DFT results

Pt5SnSb in P4/mmm, at 3 GPa by OFR2 → average volume per atom 17 Å3/atom
In2SnTe in Pmn21 by r2SCAN → average volume per atom 37 Å3/atom
LiZrPdIn in P-43m by PBEsol → average volume per atom 17 Å3/atom
ScInO3 in P63/mmc by r2SCAN → average volume per atom 13 Å3/atom
Na2RbAsF6 in Fm-3m by PBEsol → average volume per atom 19 Å3/atom
InScCl6 in C2 by r2SCAN+D3(BJ) → average volume per atom 26 Å3/atom
C2N2Te in Cmce by HSE06+D3 → average volume per atom 23 Å3/atom
Co4Pd5PtNi2 in P1, P1 order with 40% unlike pairs by r2SCAN → average volume per atom 13 Å3/atom
BaPd2Ga in R-3m, -1% biaxial strain in the (0001) plane by MACE-MPA-0 (machine-learned potential) → average volume per atom 24 Å3/atom
Zn2Hg2SSe3 in P3m1, +1.6% biaxial strain in the (0001) plane by PBEsol → average volume per atom 25 Å3/atom
AgInS2 in P3m1 by PBEsol → average volume per atom 24 Å3/atom [experiment: AgInS2 (R-3m): volume = 19.76 Å³/atom (diffraction)]
Rh5PtNi4 in P3m1, -3.6% uniaxial strain along [0001] by SevenNet-0 (machine-learned potential) → average volume per atom 13 Å3/atom
TiNiCo2 in P4/mmm, at 7.5 GPa by AM05 → average volume per atom 11 Å3/atom
Nb5Si3 in I4/mcm, -3.6% biaxial strain in the (110) plane by MACE-MPA-0 (machine-learned potential) → average volume per atom 15 Å3/atom [experiment: unstrained Nb5Si3 (I4/mcm): volume = 15.91 Å³/atom (diffraction)]
AgSn in Pm-3m by PET-MAD-S 1.6 (machine-learned potential) → average volume per atom 22 Å3/atom
Ca2MnCl6 in R-3 by rev-vdW-DF2 → average volume per atom 26 Å3/atom